Calculated properties

DFT (LDA) predicts that a neutral H interstitial in SnGeO4 in P2/c (24-atom cell) has a calculated largest energy gap near the Fermi level of 1.415 eV and a calculated energy gap between occupied and unoccupied states of 0.000 eV.
rVV10 gives NiRuHf2 in Fm-3m an electronic DOS in a window of about ±0.2 eV centered on the Fermi energy of 0.781 states/eV per atom and a ⟨v_F⟩ of 3.844 10⁵ m/s.
DFT-PBE gives Bi2SnSe3 in Immm a ΔE_f of -0.2 eV/atom.
DFT-PBEsol gives the (100) surface of Li4NiPdAs4 in C2/m (12.6 Å film) an electronic DOS in a window of about ±0.2 eV centered on the Fermi energy of 0.207 states/eV per atom.
DFT-r2SCAN gives Ge3Si3N8 in Pm (remark: doubtful: it includes the strain energy of another functional's geometry) a ΔE_f of -0.7 eV/atom.
PBE+D3(BJ) predicts that a neutral Se-site vacancy (V_Se) (site 3 of 8) in TiHf4S2Se8 in P3m1 (45-atom supercell) has an electronic DOS in a window of about ±0.4 eV centered on the Fermi energy of 0.264 states/eV per atom.
PW91 predicts that neutral interstitial N (N_i) in Ge2SiN4 in Cc (28-atom supercell) has a total spin magnetic moment of the cell of 1 μ_B and a largest local magnetic moment (spin contribution) of 0.389 μ_B.
DFT-PBEsol gives aluminum arsenide in Pa-3 an average volume per atom of 21 Å³/atom. In the lab, AlAs (F-43m) shows a volume of 22.67 Å³/atom (diffraction).
DFT-PBEsol predicts that In3Al3As2PBi3 in Cm has a calculated energy band gap of 0.0 eV.
HSE06+D3(BJ) predicts that a neutral O vacancy (3-fold site) in H4CdZnO4 in P2/m (30-atom cell) has a calculated largest energy gap near the Fermi level of 4.403 eV and a calculated energy gap between occupied and unoccupied states of 4.403 eV.
revTPSS gives a neutral Ti-site vacancy (V_Ti) (site 3 of 3) in Ti3HfSi4 in Pm (32-atom supercell) an electronic DOS in a window of about ±0.4 eV centered on the Fermi energy of 0.439 states/eV per atom.
vdW-DF predicts that the (0001) surface of CoNi2 in P-3m1 (18.0 Å film) has a work function φ of 4.6 eV.
DFT (LDA) predicts that Zr3Sn3N8 in R-3m has a calculated largest energy gap near the Fermi level of 1.618 eV and a calculated energy gap between occupied and unoccupied states of 1.618 eV.
DFT-PBEsol gives Hg substituting for In (Hg_In) (site 2 of 3) in In3TlN4 in P3m1 (substituted fraction x = 1/12) an a-axis lattice constant of 3.570 Å, a length of lattice vector c of 11.63 Å, an average distance from the impurity site to the 4 nearest atoms of 2.273 Å and a relative change in volume per atom of 0.604 %.
PET-OMat-S (machine-learned potential) predicts that a neutral Co-site vacancy (V_Co) (next to 4 Fe and 4 Si) in Co6Fe2MnSi3 in I4/mmm (pure-element reservoirs, 24-atom supercell) has a ΔE_f of 1.0 eV.
DFT-PBEsol gives a neutral Sr vacancy in Sr2Ta2O7 in Fd-3m (44-atom cell) a total spin magnetic moment of the cell of 2 μ_B and a largest local magnetic moment (spin contribution) of 0.509 μ_B.
DFT-PBE predicts that a neutral In-site vacancy (V_In) (site 2 of 2) in AlIn2Sc4N7 in R3m (42-atom supercell) (remark: doubtful: the moment doesn't fit the electron count, so bands are partly filled on this k-mesh) has a total spin magnetic moment of the cell of 1.355 μ_B and a largest local magnetic moment (spin contribution) of 0.212 μ_B.
DFT (LDA) predicts that a neutral C-site vacancy (V_C) (5-fold site) in rhombohedral aluminum carbide (carbon-rich, 28 atoms/cell) (remark: doubtful: it includes the strain energy of another functional's geometry) has a ΔE_f of 2.9 eV.
DFT-r2SCAN predicts that Ta3Hf5Si8 in Pmm2 (remark: doubtful: it includes the strain energy of another functional's geometry) has a ΔE_f of -0.4 eV/atom.
rVV10 gives P substituting for O (P_O) in iridium oxide in P42/mnm (substituted fraction x = 1/16) an electronic DOS in a window of about ±0.4 eV centered on the Fermi energy of 0.461 states/eV per atom.
DFT-PBEsol gives the (11-20) surface plane of HfSiC2 in P3m1 (5.0 Å thick layer) (remark: doubtful: it includes the strain energy of another functional's geometry) a surface energy γ of 1.9 J m⁻².
RPBE predicts that Pb substituting for Ba (Pb_Ba) (site 1 of 2) in Ti2HfBa3O9 in Pmm2 (substituted fraction x = 1/6) (remark: doubtful: it includes the strain energy of another functional's geometry) has a ΔE_sub of 3.6 eV.
DFT-PBEsol gives the (111) surface plane of diamond cubic silicon in Fd-3m (slab thickness 9.5 Å, H-passivated) an electron affinity (EA) of 3.8 eV.
DFT-PBE gives the (110) surface plane of NiPt2Fe in P4/mmm (3.8 Å thick layer) a mean nearest-neighbour distance of 2.552 Å, a slab thickness d between the centres of the outermost atoms of 1.917 Å and a minimum nearest-neighbour distance of 2.466 Å.